DFT results

Formula & Space group & Case & Method & Remark & Result & observed \\
\hline
Ge4SSe3 & No. 166 & - & HSE06 & - & volume 21.7 Å³/atom & - \\
Cu2CdGeSe2S2 & P1 & - & PBEsol+U & - & calculated band gap 0.70 eV & - \\
LiSr4B3N6 & No. 229 & - & PBEsol & - & volume 14.4 Å³/atom & volume = 14.80 Å³/atom (diffraction) \\
Pt2SeS & Fmmm & -2.25% uniaxial strain along [100] & HSE06 & without LO-TO splitting & highest zone-center phonon 408 cm-1 & - \\
Co2SnSi2 (cobalt tin silicide) & No. 164 & - & PBEsol & - & calculated band gap 0.00 eV & - \\
In3Al2P5 & I-4m2 & - & r²SCAN & without LO-TO splitting & highest zone-center phonon 430 cm-1 & - \\
PbBrI & No. 12 & - & mTASK & - & calculated smallest direct gap 4.213 eV & - \\
Li4OI2 & No. 139 & - & r2SCAN0 & - & calculated smallest direct gap 6.984 eV & - \\
InAlPSb & P-4m2 & - & SG4 & - & bulk modulus 61 GPa & - \\
Ta2Mo3VC3 (tantalum molybdenum vanadium carbide) & No. 156 & on the lattice of Ta2Nb3VC3 & PBEsol & - & density of states within about 0.2 eV of the Fermi level 0.489 states/eV per atom & - \\
LuBiO4 (lutetium bismuth oxide) & No. 15 & - & PBEsol & - & electron effective mass 0.24 m_e & - \\
Ga5N2As3 & No. 119 & - & optB88-vdW & - & volume 18.4 Å³/atom & - \\
LiMnBr4 (lithium manganese bromide) & No. 82 & - & PBEsol & - & formation energy -1.00 eV/atom & - \\
intermetallic MoRhNi & No. 194 & - & LDA & - & density of states within about 0.2 eV of the Fermi level 1.756 states/eV per atom; largest spin moment on one atom 0.000 μB & - \\
InBiO4 & P2/c & -1.5% biaxial strain in the (001) plane & PBEsol & - & lowest optical phonon at the zone centre (negative if imaginary) 98.50 cm⁻¹ & - \\
MnP & Cmcm & - & PBEsol & - & density of states within about 0.2 eV of the Fermi level 0.737 states/eV per atom; mean Fermi velocity 2.088 10⁵ m/s & - \\